With PBE, we obtain for a neutral Se monovacancy (V_{Se}) (site 3 of 6) in Cd3HgZn2Se6 (P3m1) (36-atom cell) a mean outward relaxation of the nearest neighbours around the defect of 0.071 Å and a maximum host-atom displacement of 1.681 Å.
Calculations on AlGa3SbAs3 (R3m) with PET-OMat-S (machine-learned potential) yield a compression modulus of 56 GPa.
Calculations on Hf2TiSnO8 (Cm) with MACE-MPA-0 (machine-learned potential) yield a cell volume per atom of 13.6 Å3/atom.
Calculations on a (010)-oriented surface of Lu2AlGaB8 (Amm2) (4.6 Å film) with r2SCAN yield an average nearest-neighbour interatomic distance of 1.951 Å, a slab thickness d between the centres of the outermost atoms of 3.579 Å and a minimum nearest-neighbour distance of 1.645 Å.
With PBE, we obtain for a neutral Sb monovacancy (V_{Sb}) (site 2 of 3) in La2AgCuSb4 (P-4m2) (32-atom cell, from the pure elements) an energy of formation of 1.21 eV.
With PBEsol, we obtain for a (11-20)-oriented surface of wurtzite CdS (4.1 Å film) an ionization energy of 6.16 eV. Experimentally, CdS (P63mc) has an ionisation energy of 7.26 eV (photoemission).
Calculations on a neutral N monovacancy (V_{N}) in HfZrCN (P4/mmm) (32-atom cell, from the pure elements) with r²SCAN+SOC (remark: doubtful: it includes the strain energy of another functional's geometry) yield an energy of formation of 3.97 eV.
With RPBE, we obtain for a neutral Cl-on-Ge antisite defect (Cl_{Ge}) in Zr2Ge2PCl (P4mm) (24-atom cell, from the pure elements) (remark: doubtful: it includes the strain energy of another functional's geometry) an energy of formation of 1.45 eV.
Calculations on the (110) surface of full-Heusler Co2ZrGa (Fm-3m) (8.5 Å film) with CHGNet 0.3.0 (machine-learned potential) yield a surface energy per unit area of 1.06 J m⁻².
Calculations on VCr2AlO6 (R3) with PBE (remark: not the ground state) yield a cell parameter a of 4.984 Å and a lattice constant c of 13.56 Å.
With r2SCAN, we obtain for a (11-20)-oriented surface of CdHgSSe (P3m1) (6.4 Å film) an ionization energy of 6.05 eV.
With r²SCAN+rVV10, we obtain for the (010) surface of Hg3ZnSe2Te2 (Cm) (8.7 Å film) (remark: doubtful: it includes the strain energy of another functional's geometry) a surface energy per unit area of 0.27 J m⁻².
With PBE, we obtain for Pt3Se2Te4 (Cm) a cell volume per atom of 24.7 Å3/atom.
With PBE, we obtain for a (001)-oriented surface of PtSn4 (Ccce) (9.8 Å film) a surface energy per unit area of 0.60 J m⁻².
Calculations on a (11-20)-oriented surface of CoNiCu (P3m1) (3.7 Å film) with PBEsol yield an average nearest-neighbour interatomic distance of 2.337 Å, a slab thickness d between the centres of the outermost atoms of 2.453 Å and a minimum nearest-neighbour distance of 2.171 Å.
Calculations on a (0001)-oriented surface of hexagonal diamond Si (12.7 Å film, hydrogen-capped) with SevenNet-0 (machine-learned potential) yield an excess energy per unit surface area vs. the bulk and free H2 molecules of -0.063 J m⁻².
With PBE, we obtain for Ge3C (P2/m) a density of states within about 0.4 eV of the Fermi energy of 0.188 states/eV per atom.
With PBE, we obtain for a (110)-oriented surface of ZrWTe8 (P422) (9.1 Å film) (remark: doubtful: it includes the strain energy of another functional's geometry) a surface energy per unit area of 0.15 J m⁻².
With PBE, we obtain for Li2BiNbO6 (R3) an E_form of -1.83 eV/atom.
Calculations on 6R-TaS2 with optB88-vdW yield a density of states within about 0.2 eV of the Fermi energy of 0.557 states/eV per atom.
With HSE06, we obtain for Sn3SSe5 (P3m1) a calculated maximum bandgap in the neighbourhood of the Fermi energy of 1.181 eV and a calculated ε(lowest unoccupied) − ε(highest occupied) of 1.181 eV. In the lab, Sn3SSe5 (alloy, P-3m1) shows an optical gap of 1.41 eV (300 K, piezoreflectance).
With PBEsol, we obtain for Ni substituting for Li (Ni_{Li}) in antifluorite Li2S (1 in 32) a net spin magnetization integrated over the cell of 1 μ_B and a largest atomic spin magnetic moment of 0.843 μ_B.
Calculations on HfTaS2Te2 (P2/m) with PBE+D3(BJ) yield an average spacing between neighboring layers of 6.394 Å.
Calculations on a (11-20)-oriented surface of Nb2CoCuSn2 (P3m1) (4.3 Å film) with r2SCAN yield a density of states within about 0.2 eV of the Fermi energy of 0.900 states/eV per atom.